Crystal, Space group, System, experiment, Method, Remark, Result
MoN2, P6422, -, -, PBEsol, -, calculated band gap 0.34 eV
HgZn3Se2Te2, R3m, -, -, PET-OMat-S (machine-learned potential), -, lowest optical phonon at the zone centre (negative if imaginary) 21.73 cm⁻¹
monoclinic As2 Ba1 Be1 Sr1, "Cm, monoclinic", -, -, vdW-DF3-opt1, -, volume 27.8 Å³ per atom
HgCd2Zn3Te6, P3m1, -, -, HISS+SOC, -, bulk modulus 47 GPa
cubic Ba2 Mn1 O6 Ti1, "Fm-3m, cubic", lattice parameters set to Ba2ZrMnO6 values, -, HISS, -, calculated band gap 2.37 eV
RbBaAs, P63/mmc, -, -, PBEsol, -, elastic constant C13 13.61 GPa; elastic constant C33 43.61 GPa; elastic constant C44 22.96 GPa; Poisson's ratio (Hill average) 0.231; longitudinal speed of sound in a polycrystal 3.245 km/s; transverse speed of sound in a polycrystal 1.920 km/s
orthorhombic In1 Sc1 Te3, "Cmc21, orthorhombic", -, -, CAM-B3LYP, -, calculated smallest direct gap 3.679 eV
PtF3, R-3c, -, -, r²SCAN, -, volume 13.7 Å³ per atom
Ge5SSe3Te, R3m, -, -, r²SCAN, -, lattice constant a 3.946 Å; lattice constant c 53.40 Å; density 5.255 g/cm³; mean distance to the nearest neighbour 2.642 Å; shortest distance from Se to its first shell of neighbours 2.628 Å; longest distance from Se to its first shell of neighbours 3.181 Å
β-tungsten trioxide, "Pbcn, orthorhombic", "under uniaxial strain of +1% in the [100] direction, other dimensions fixed", -, CHGNet 0.3.0 (machine-learned potential), without LO-TO splitting, highest zone-center phonon frequency 1047 cm⁻¹
tetragonal Al1 Ru1 Ta1, "I4mm, tetragonal", -, -, r²SCAN, -, "resistivity times mean free path, ρλ (in the basal plane) 28.29 10⁻¹⁶ Ω m²; resistivity times mean free path, ρλ (along c) 19.11 10⁻¹⁶ Ω m²"
Nb3Au, Pm-3n, -0.5% biaxial strain in the (110) plane, unstrained Nb3Au (Pm-3n): volume 17.66 Å³/atom (diffraction), vdW-DF3-opt2, -, volume 17.5 Å³ per atom
tetragonal Be1 S2 Zn1, "P-4m2, tetragonal", (001)-plane biaxial strain: +3%, -, rSCAN, -, "energy relative to the unstrained cell 11.27 meV/atom; mean in-plane stress, positive in tension 3.527 GPa"
Au2Cu, P4/nmm, -, -, PBEsol, -, volume 15.1 Å³ per atom
orthorhombic Cr1 Ir5, "Cmmm, orthorhombic", -, -, HSE06, without LO-TO splitting, highest zone-center phonon frequency 265 cm⁻¹
CuAlSnS4, I-4, -, "CuAlSnS4 (spinel, Fd-3m): density 4.171 g/cm³ (X-ray density)", HSE06, -, density 3.603 g/cm³; mean distance to the nearest neighbour 2.294 Å; lattice constant a 5.476 Å; lattice constant c 10.37 Å; mean distance from the Cu site to its 4 nearest neighbours 2.346 Å